Simulation summary

Task: estimate the PBEsol result for Na2Mn2AsSb (P4mm) (+1.2% uniaxial strain along [110]).
Answer: maximum site-projected spin moment 3.462 μB, strain energy per atom 0.539 meV/atom and axial stress under uniaxial loading (tensile positive) 0.745 GPa

Task: estimate the PBE+U result for monoclinic strontium manganese aluminum oxide Sr2MnAl3O8 (P2_1).
Answer: lattice parameter along the a axis 5.376 Å, length of lattice vector b 8.881 Å, c-axis length 8.395 Å and cell angle beta (conventional cell) 92.80 degrees

Q: What does PBE give for HfZrO4 (Cmmm) (+1% uniaxial strain along [001])?
A: The static dielectric constant is 35.6.
Experiment gives Hf0.5Zr0.5O2 (alloy, Pca21) a static permittivity of 36 (10 nm film, 1 kHz, zero bias, oxygen-rich (10 s ozone dose), ferroelectric, small-signal capacitance).

Q: What does PBEsol give for orthorhombic TiRb2Cl4Br2 (Imm2) (with the lattice vectors of Cs2TiCl4Br2)?
A: The ⟨d_NN⟩ is 2.665 Å and the average Rb-site bond length (12 nearest neighbors) is 3.666 Å.

Q: What does PBEsol give for rhombohedral ZnMgGe2O6 (R3) (uniaxially strained by -1.6% along [11-20])?
A: The c-axis length is 13.89 Å, the volumetric mass density is 5.589 g/cc, the ⟨d_NN⟩ is 1.901 Å, the minimum first-shell distance around Ge is 1.863 Å, the maximum first-shell bond length around germanium is 1.971 Å and the average transverse strain is 0.485 %.

Task: estimate the mBJ result for monoclinic scandium aluminum oxide ScAl3O6 (Cm) (+2.4% equibiaxial strain in (100)).
Answer: directional harmonic mean hole mass ⟨1/m_h*⟩⁻¹ 5.284 mₑ

Task: estimate the rev-vdW-DF2 result for FeTaTe4 (P2/m).
Answer: formation energy per atom -0.14 eV/atom

Task: estimate the PBE result for tetragonal BST50 (P4/mmm).
Answer: V/N 12.6 A^3/atom

Q: What does PBEsol give for tetragonal Ti2SrGeO6 (P4/mmm) (remark: doubtful)?
A: The electron band mass is 0.57 mₑ.

Task: estimate the PBEsol result for orthorhombic perovskite strontium zirconate (Pnma) (ε = -3% along [010], all other strain components zero).
Answer: strain energy per atom 11.79 meV/atom and axial stress under uniaxial loading (tensile positive) -9.333 GPa

Q: What does r²SCAN give for monoclinic Nb3AsP2 (C2) (+2.4% equibiaxial strain in (100))?
A: The V/N is 17.0 A^3/atom.

Q: What does r²SCAN give for monoclinic tantalum niobium tungsten carbide TaNbW2C4 (P2/m) ((100) biaxial strain, ε_∥ = +1%, ε_⊥ = 0)?
A: The DOS within ~0.2 eV of E_F is 0.405 states/eV per atom, the strain energy per atom is 5.238 meV/atom and the mean in-plane stress (negative in compression) is 7.754 GPa.

Task: estimate the r²SCAN result for Zr6TiGeO16 (C2) (-1.2% biaxial strain in the (001) plane).
Answer: maximum first-shell bond length around oxygen 2.215 Å and strain perpendicular to the (001) plane 1.649 %

Q: What does LDA give for orthorhombic indium sulfide (Imm2)?
A: The relative energy vs. the I41/amd polymorph is 62.50 meV/atom.

Task: estimate the PBEsol result for rhombohedral magnesium lanthanum bismuth oxide MgLa2BiO6 (R-3) (8 GPa).
Answer: lattice parameter along the a axis 5.809 Å, c-axis length 13.49 Å, volumetric mass density 7.673 g/cc, ⟨d_NN⟩ 2.098 Å, minimum first-shell distance around La 2.318 Å and maximum first-shell bond length around lanthanum 2.318 Å

Task: estimate the LDA result for beta-strontium disilicide (I4_1/amd).
Answer: V/N 21.5 A^3/atom
When it is measured, the volume is 22.63 Å³/atom (diffraction).